MS0 run on RbSrCO3F (P-6m2), -1% biaxial strain in the (10-10) plane finished: energy relative to the unstrained cell = 1.355 meV/atom, mean in-plane stress, positive in tension = -1.027 GPa
r2SCANh run on SiTe2 (Ibam), +0.75% biaxial strain in the (001) plane finished: calculated band gap = 0.97 eV
PET-OMat-S (machine-learned potential) run on ScAgAl (Amm2) finished: volume = 19.0 Å³ per atom
HSE run on Ti3TaN (Pm-3m) finished: bulk modulus = 195 GPa
r²SCAN run on Au4Si (Im-3m) finished: lattice constant a = 5.784 Å, density = 14.00 g/cm³, mean distance to the nearest neighbour = 2.505 Å
PET-OMat-S (machine-learned potential) run on Ga2AlPAs2 (I-4m2) finished: lowest optical phonon at the zone centre (negative if imaginary) = 78.76 cm⁻¹, mean lattice thermal conductivity at 300 K = 33.69 W/(m K), lattice thermal conductivity across the c axis at 300 K = 37.94 W/(m K), mean lattice thermal conductivity at 300 K with a single isotope of each element = 34.37 W/(m K)
r2SCAN+D3(BJ) run on Fr4K2IBr5 (Cm) finished: energy of mixing from Fr2KI3 and Fr2KBr3 in the P-3m1 structure = 2.762 meV/atom
rev-vdW-DF2 run on LaAg2Al2 (I4/mmm), +3% uniaxial strain along [110] finished: volume = 21.9 Å³ per atom
optB88-vdW run on KTlSeS (Ima2) finished: energy of formation = -0.73 eV per atom
WC run on Na2In4ICl5 (C2/m) (remark: doubtful: it includes the strain energy of another functional's geometry) finished: energy of mixing from NaIn2I3 and NaIn2Cl3 in the Immm structure = 1.976 meV/atom
r²SCAN run on Cu2MoBr6 (R-3), +1.2% biaxial strain in the (0001) plane finished: calculated band gap = 0.00 eV
r2SCAN+rVV10 run on Mo2TiTe6 (R-3) finished: volume = 26.3 Å³ per atom
PET-MAD-S 1.6 (machine-learned potential) run on zincblende SnGe, -0.75% biaxial strain in the (110) plane finished: energy relative to the unstrained cell = 0.917 meV/atom, mean in-plane stress, positive in tension = -0.663 GPa
PBEsol+DMFT run on WTi3 (Cmmm) finished: largest lasting moment of a d shell in the paramagnet = 0.399 μB, largest instantaneous moment of a d shell = 1.718 μB, mass enhancement of the quasiparticles = 1.251
r2SCAN+D3(BJ) run on MoCl6 (P-31m), at 1.5 GPa finished: lowest optical phonon at the zone centre (negative if imaginary) = 88.03 cm⁻¹
PET-OMat-S+D3(BJ) (machine-learned potential) run on CdZn5Se6 (R3m) finished: mean lattice thermal conductivity at 300 K = 5.546 W/(m K), lattice thermal conductivity across the c axis at 300 K = 6.128 W/(m K), lattice thermal conductivity along the c axis at 300 K = 4.381 W/(m K), mean lattice thermal conductivity at 300 K with a single isotope of each element = 5.696 W/(m K) [observed: CdZn5Se6 (alloy, F-43m): thermal conductivity = 3.946 W/(m K) (295 K, photopyroelectric diffusivity and effusivity)]
GGA-PBEsol run on Al2NP (P3m1) finished: elastic constant C44 = 44.00 GPa, Poisson's ratio (Hill average) = 0.301, Vickers hardness (empirical estimate) = 8.125 GPa, longitudinal speed of sound in a polycrystal = 8.292 km/s, transverse speed of sound in a polycrystal = 4.428 km/s, elastic Debye temperature = 597.5 K
GFN1-xTB (tight binding) run on BeAg2Br4 (I-42m) finished: hole mass (harmonic mean over directions) = 1.647 m_e, shear modulus (Hill average) = 4.16 GPa, Young's modulus (Hill average) = 11.59 GPa, elastic constant C11 = 19.04 GPa, elastic constant C12 = 14.54 GPa, elastic constant C13 = 18.56 GPa
PBEsol+DMFT run on TiP2S6 (R3) finished: largest lasting moment of a d shell in the paramagnet = 0.000 μB, largest instantaneous moment of a d shell = 1.439 μB
PET-OMat-S (machine-learned potential) run on Hf2NbC3 (P-3m1) finished: volume = 12.1 Å³ per atom
HLE17 run on NaIrTe2 (P-3m1) finished: mean electron mass = 0.27 electron masses
MS1 run on La3BiAs2 (Immm) finished: density of states within about 0.2 eV of the Fermi level = 0.108 states/eV per atom
PET-MAD-S 1.6 (machine-learned potential) run on CsNbBr6 (R-3m) (remark: without LO-TO splitting) finished: top optical phonon = 233 cm⁻¹
r²SCAN run on TaNiGa (P-6m2) finished: energy of formation = -0.31 eV per atom
GGA-PBEsol run on Pd3CuAg2 (P-3m1) finished: bulk modulus = 162 GPa
GGA-PBEsol run on Si2S3O (C2) finished: calculated smallest direct gap = 3.240 eV
GGA-PBEsol run on PbGe3O8 (Cmmm) (remark: doubtful: the gap is so narrow that the bands may be inverted) finished: hole mass (harmonic mean over directions) = 1.437 m_e
r²SCAN run on BaCrF6 (R-3m), at 12 GPa finished: lattice constant a = 7.042 Å, lattice constant c = 6.775 Å, density = 5.193 g/cm³, mean distance to the nearest neighbour = 1.904 Å, shortest distance from F to its first shell of neighbours = 1.802 Å, longest distance from F to its first shell of neighbours = 1.802 Å [observed: BaCrF6 (R-3m) at ambient pressure: a = 7.328, c = 7.137 Å]
mBEEF run on rhombohedral Al4C3 (R-3m), +3.38% shear strain between [1-100] and [0001] finished: calculated smallest direct gap = 2.478 eV
HSE run on LaBiO2Se (P21/m) finished: mean distance from Se to its 11 nearest neighbours = 3.375 Å
GGA-PBEsol run on HfSi2O6 (Cm) finished: lowest optical phonon at the zone centre (negative if imaginary) = 152.7 cm⁻¹, mean electronic relative permittivity = 4.035, long-wavelength refractive index (mean over directions) = 2.009
HSEsol run on Au2Ag3 (I4/mmm), at 3 GPa finished: calculated band gap = 0.00 eV